According to HSE, SnSi3 (space group R3m) has a theoretical maximum bandgap in the neighbourhood of the Fermi energy of 0.732 eV and a theoretical HOMO-LUMO gap of 0.732 eV.
According to GGA-PBEsol, a neutral Al-site vacancy in cubic caesium aluminate (CsAlO₂) (space group No. 227) (cell size N_atoms = 32) has a theoretical maximum bandgap in the neighbourhood of the Fermi energy of 3.690 eV and a theoretical HOMO-LUMO gap of 0.034 eV.
At the rSCAN level, wurtzite AlN (space group P63mc) shows a theoretical maximum bandgap in the neighbourhood of the Fermi energy of 5.025 eV and a theoretical HOMO-LUMO gap of 5.025 eV. Measurements on it find a band gap of 6.09 eV (wurtzite, single crystal, 10 K, spectroscopic ellipsometry and photoluminescence).
At the PBE0@PBE level, trigonal ordered InSe₀.₇₅S₀.₂₅ (space group No. 156) shows a theoretical maximum bandgap in the neighbourhood of the Fermi energy of 1.662 eV and a theoretical HOMO-LUMO gap of 1.662 eV.